DFT results

Al4Cu (P4/nmm, no. 129) was studied in r2SCAN, from the optical spectrum, where its intraband plasma frequency equals 6.40 eV.
Ti12ZnMgLi2N16 (P4/mmm, no. 123) was studied in r2SCAN, from the optical spectrum, where its intraband plasma frequency equals 4.87 eV.
Hf3CaS6 (I4_1/amd, no. 141) was studied in r2SCAN+rVV10, from the optical spectrum, where its intraband plasma frequency equals 2.65 eV.
pentacopper silicide (P-62m, no. 189) was studied in r2SCAN, from the optical spectrum, where its intraband plasma frequency equals 7.24 eV.
Within r2SCAN, from the optical spectrum, Ga3Pd (P4_2/mnm, no. 136) is found to have an intraband plasma frequency of 3.99 eV.
Within r2SCAN, from the optical spectrum, YCaC4 (I4_1/amd, no. 141) is found to have an intraband plasma frequency of 3.99 eV.
Cu3Na2Se3 (Cmcm, no. 63) was studied in r2SCAN+rVV10, from the optical spectrum, where its intraband plasma frequency equals 2.95 eV.
Zn3HgMg6 (P6_3mc, no. 186) was studied in r2SCAN, from the optical spectrum, where its intraband plasma frequency equals 4.33 eV.
Sn2InFeO6 (R3, no. 146) was studied in r2SCAN, from the optical spectrum, where its intraband plasma frequency equals 2.72 eV.
K3C4S (P3m1) was studied in r2SCAN+rVV10, from the optical spectrum, where its intraband plasma frequency equals 2.51 eV.
Hg2TeF5 (Cm, no. 8) (wavelength: 633, thickness: 10) was studied in r2SCAN, from the optical spectrum, where its intraband plasma frequency equals 2.41 eV.
Within r2SCAN, from the optical spectrum, Bi4GaIn3 (P-43m, no. 215) is found to have an intraband plasma frequency of 3.41 eV.
SrB5C (P4mm, no. 99) was studied in r2SCAN, from the optical spectrum, where its intraband plasma frequency equals 5.42 eV.
La5Sr4C18 (P4/mmm, no. 123) was studied in r2SCAN, from the optical spectrum, where its intraband plasma frequency equals 3.72 eV.
Within r2SCAN, from the optical spectrum, Be12SiB6 (Pmm2, no. 25) is found to have an intraband plasma frequency of 4.04 eV.
Within r2SCAN, from the optical spectrum, Sc4SbTeBr4 (P2/m, no. 10) is found to have an intraband plasma frequency of 2.75 eV.
Cu5LiRb2Se6 (P-4m2, no. 115) was studied in r2SCAN, from the optical spectrum, where its intraband plasma frequency equals 2.47 eV.
Within r2SCAN, from the optical spectrum, SnLaSe (P4/nmm, no. 129) is found to have an intraband plasma frequency of 4.86 eV.
In4Zn12MgLi12Ge16 (I-43m, no. 217) was studied in r2SCAN, from the optical spectrum, where its intraband plasma frequency equals 4.49 eV.
1T-tantalum carbosulfide was studied in r2SCAN, from the optical spectrum, where its intraband plasma frequency equals 4.12 eV.
Within r2SCAN+rVV10, from the optical spectrum, La8Ga7Si9 (P-6m2) is found to have an intraband plasma frequency of 3.03 eV.
Within r2SCAN, from the optical spectrum, Al2La3I4 (P2_1/m, no. 11) is found to have an intraband plasma frequency of 1.59 eV.
Nb3VO8 (P-4m2) (wavelength: 633, thickness: 10) was studied in r2SCAN, from the optical spectrum, where its intraband plasma frequency equals 1.98 eV.
Within PBEsol, from the optical spectrum, MgCuSn (F-43m) (wavelength: 633, thickness: 10) is found to have an intraband plasma frequency of 7.06 eV.
Y2RhAg (Fm-3m) (wavelength: 633, thickness: 10) was studied in PBEsol, from the optical spectrum, where its intraband plasma frequency equals 5.41 eV.
Ga10MgLiO16 (C222_1, no. 20) (wavelength: 633, thickness: 10) was studied in r2SCAN, from the optical spectrum, where its intraband plasma frequency equals 2.61 eV.
CdPtNiMgCa8 (Imm2, no. 44) (wavelength: 633, thickness: 10) was studied in r2SCAN, from the optical spectrum, where its intraband plasma frequency equals 2.27 eV.
Measurements on TaC (Fm-3m) find a plasma energy of 7.9 eV (fit to optical phase data). tantalum monocarbide (P6_3/mmc, no. 194) was studied in r2SCAN+rVV10, from the optical spectrum, where its intraband plasma frequency equals 3.93 eV.
Within r2SCAN+rVV10, from the optical spectrum, CaY6Bi2MgSe6 (Fm-3m) is found to have an intraband plasma frequency of 3.96 eV.
Y13Li3O10N6 (R-3m, no. 166) was studied in r2SCAN, from the optical spectrum, where its intraband plasma frequency equals 3.14 eV.
Cu4YCa3O8 (I4/mmm, no. 139) was studied in r2SCAN, from the optical spectrum, where its intraband plasma frequency equals 2.90 eV.
Cs2Au3 (Immm) was studied in r2SCAN, from the optical spectrum, where its intraband plasma frequency equals 3.16 eV.